NaCa6TiSi4O16(O2) (P-1): theory against experiment

Volume: calculated: r²SCAN 13.16 Å³/atom | experiment: 13.02 Å³/atom (diffraction)